DFT results

Compound & Symmetry & Case & Theory & Remark & Result & observed \\
\hline
In3ScO6 & R-3 & R-3 order with 12% unlike pairs & SCAN & doubtful: it includes the strain energy of another functional's geometry & total energy with respect to the R3-ordered phase -6.185 meV per atom & - \\
tetragonal SnMg$_{2}$SiSb$_{4}$ & I$\bar{4}$ & - & rev-vdW-DF2 & - & E$_{f}$ -0.1 eV per atom & - \\
trigonal ordered Ga$_{0.5}$Al$_{0.5}$Sb & P3m1 & - & r2SCAN+D4 & - & C33 124.3 GPa; C44 26.50 GPa; isotropic Poisson ratio (VRH) 0.256; empirically estimated Vickers hardness 4.953 GPa; longitudinal sound velocity v$_{l}$ (polycrystalline) 4.524 km s⁻¹; polycrystalline shear wave velocity 2.589 km s⁻¹ & Ga0.5Al0.5Sb (alloy, F-43m): Knoop hardness = 335 kgf/mm² (polycrystal) \\
Cs2PtC2 & P-3m1 & +3% uniaxial strain along [0001] & SCAN & - & computed minimum direct energy gap 1.680 eV & - \\
tetragonal V$_{2}$GdLaO$_{8}$ & I$\bar{4}$m2 & in the unit cell of GdErV$_{2}$O$_{8}$ & PBE & - & magnetic moment per atom 0.6 μB per atom & - \\
tetragonal FeF$_{2}$ & P4$_{2}$/mnm & - & PBEsol & not the ground state & mean atomic volume 12 Å3/atom & volume = 12.16 Å³/atom (diffraction) \\
orthorhombic SnPb$_{2}$Se$_{3}$ & Pmmm & at p = 4.5 GPa & RPBE & - & computed band gap E$_{g}$ 0.0 eV & SnPb2Se3 (alloy, Fm-3m): band gap = 0.1 eV (film, doped, 2 K, infrared Landau-level magneto-spectroscopy) \\
trigonal Al$_{2}$NP & P3m1 & at p = 10 GPa & PET-OMat-S (machine-learned potential) & - & min. optical phonon freq. at Γ (imag. as negative) 177.7 cm-1 & - \\
Ag3CuNi2Sn2 & Pm & -1% biaxial strain in the (001) plane & PBEsol & - & largest Ni–ligand distance in the first coordination shell 3.045 Å; out-of-plane strain ε$_{⊥}$ for the (001) orientation 1.337 % & - \\
monoclinic Mg$_{2}$SiGeN$_{4}$ & Pc & biaxial ε$_{∥}$ = -0.75%, (010) plane & MACE-MPA-0 (machine-learned potential) & - & mean atomic volume 11 Å3/atom & - \\
Bi3InTe6 & - & sheet & LDA & doubtful & ionisation energy 5.6 eV & - \\
SnGeSi2O8 & Pmmm & - & AM05 & - & electron effective mass m* 0.30 m₀ & - \\